Calculated properties

Within r²SCAN, GePb₂Te₃ (P-3m1, trigonal) is found to have a formation energy from the elements of -0.31 eV atom⁻¹.

Within GGA-PBEsol, CsO (Cmce, orthorhombic) (+2.25% uniaxial strain along [010]) is found to have a calculated E_g of 1.88 eV.

Within r²SCAN, Y₆SbAs₃Se₂ (C2, monoclinic) is found to have an electronic DOS in a window of about ±0.4 eV centered on the Fermi energy of 0.286 states/eV per atom, a highest zone-center phonon frequency of the computed cell of 216.4 cm-1 and a mixing energy relative to Y₃Sb₂Se and Y₃As₂Se in the Immm structure of 11.40 meV/atom.

Within r2SCANh, K₂AlF₅ (P4/mmm, tetragonal) is found to have a calculated minimum direct band gap of 8.518 eV.

CaRhNiSi₂ (I-4m2, tetragonal) (+2.4% uniaxial strain along [110]) was studied in HSE, where its lowest q = 0 optical phonon frequency ν_opt (minus sign if imaginary) equals 172.4 cm-1.

Within r²SCAN, Rh₂Pt (Immm, orthorhombic) (remark: without LO-TO splitting) is found to have a top zone-centre optical mode of 188 cm-1.

Within DFT-LDA, MgHfPtZn (F-43m, cubic) (-0.75% biaxial strain in the (001) plane) is found to have an electronic DOS in a window of about ±0.2 eV centered on the Fermi energy of 0.422 states/eV per atom, a Fermi velocity averaged over the Fermi surface of 4.190 10⁵ m/s, an energy difference ΔE with respect to the unstrained lattice of 0.754 meV/atom and a mean in-plane stress σ_∥ (positive = tensile) of -1.056 GPa.

Within r²SCAN, ScSbSe (P4/nmm, tetragonal) (+4.5% uniaxial strain along [001], other dimensions held) is found to have a lowest q = 0 optical phonon frequency ν_opt (minus sign if imaginary) of 46.79 cm-1.

Within PET-OMAD-S (machine-learned potential), Ta₃TiW₄ (P4/mmm, tetragonal) (remark: without LO-TO splitting) is found to have a top zone-centre optical mode of 266 cm-1.

Within PET-OMat-S (machine-learned potential), VNi₂Ag (P4/mmm, tetragonal) is found to have a single-crystal elastic constant C44 of 72.70 GPa, a ν (Hill average) of 0.356, a polycrystalline longitudinal sound velocity of 4.903 km/s, a transverse wave speed c_T in a polycrystalline solid of 2.318 km/s and a θ_D from elastic constants of 329.5 K.

As measured, unstrained LiO (P63/mmc) has an optical gap of 3.0 eV (powder, 295 K, UV/Vis diffuse reflectance). LiO (P4₂/mnm, tetragonal) (-1.6% uniaxial strain along [100]) was studied in AM05, where its calculated minimum direct band gap equals 3.350 eV.

Li2Ga2Se3Te (C2) was studied in PET-MAD-S 1.6+D3(BJ) (machine-learned potential) (remark: without LO-TO splitting), where its top zone-centre optical mode equals 363 cm-1.